Computed values

## monoclinic Mo2ZrO8 [C2/c]
DFT-HSE06 results
cell volume per atom: 13 Å³ per atom
measured: volume = 13.00 Å³/atom (diffraction)

## orthorhombic IrLuGe [Pnma]
DFT-r2SCAN results
cell volume per atom: 18 Å³ per atom
measured: volume = 17.65 Å³/atom (diffraction)

## hexagonal CoTbGeH2 [P6_3/mmc]
DFT-PBEsol results
cell volume per atom: 11 Å³ per atom

## SbOF [P4/nmm]
r2SCAN+rVV10 results
cell volume per atom: 14 Å³ per atom
measured: SbOF (Pnma): volume = 16.62 Å³/atom (diffraction)

## monoclinic ordered Sn0.75Ge0.25 [C2]
DFT-r2SCAN results
cell volume per atom: 33 Å³ per atom

## orthorhombic Sb2O3 [P2_12_12_1]
DFT-r2SCAN results
cell volume per atom: 17 Å³ per atom
measured: Sb2O3 (Fd-3m): volume = 17.17 Å³/atom (diffraction)

## tetragonal Al5Ga4Ni [P4/mmm]
DFT-r2SCAN results
cell volume per atom: 15 Å³ per atom

## orthorhombic GeS [Pnma]
r2SCAN+D4 results
cell volume per atom: 22 Å³ per atom
measured: volume = 20.54 Å³/atom (diffraction)

## trigonal Zr4C3Cl2 [P-3m1]
DFT-r2SCAN results
cell volume per atom: 16 Å³ per atom

## tetragonal RhMn2O6 [P4_2/mnm]
r2SCAN+U results
cell volume per atom: 10 Å³ per atom

## orthorhombic NiSrO2 [Pmmn]
r2SCAN+U results
cell volume per atom: 13 Å³ per atom
measured: NiSrO2 (Cmcm): volume = 14.34 Å³/atom (diffraction)

## monoclinic Hf6Sc8ZnN15 [C2/m]
DFT-r2SCAN results
cell volume per atom: 11 Å³ per atom